{"formula": "monoclinic SnGe4C", "sg": "Cm", "case": "uniaxially strained by -0.5% along [001]", "xc": "PET-OMAD-S (machine-learned potential)", "volume [Å³/atom]": 20.1}
{"formula": "SnF4", "sg": "C2/c", "case": "at 3 GPa", "xc": "PET-OMat-S+D3(BJ) (machine-learned potential)", "volume [Å³/atom]": 11.3, "expt.": "SnF4 (I4/mmm) at ambient pressure: volume = 13.01 Å³/atom (diffraction)"}
{"formula": "orthorhombic Ti2Cl3Br3", "sg": "Amm2", "case": "biaxial ε_∥ = +3%, (010) plane", "xc": "r²SCAN+D3(BJ)", "volume [Å³/atom]": 27.1}
{"formula": "rock-salt LaN", "sg": "Fm-3m", "xc": "DFT-LDA", "volume [Å³/atom]": 17.7, "expt.": "volume = 18.30 Å³/atom (diffraction)"}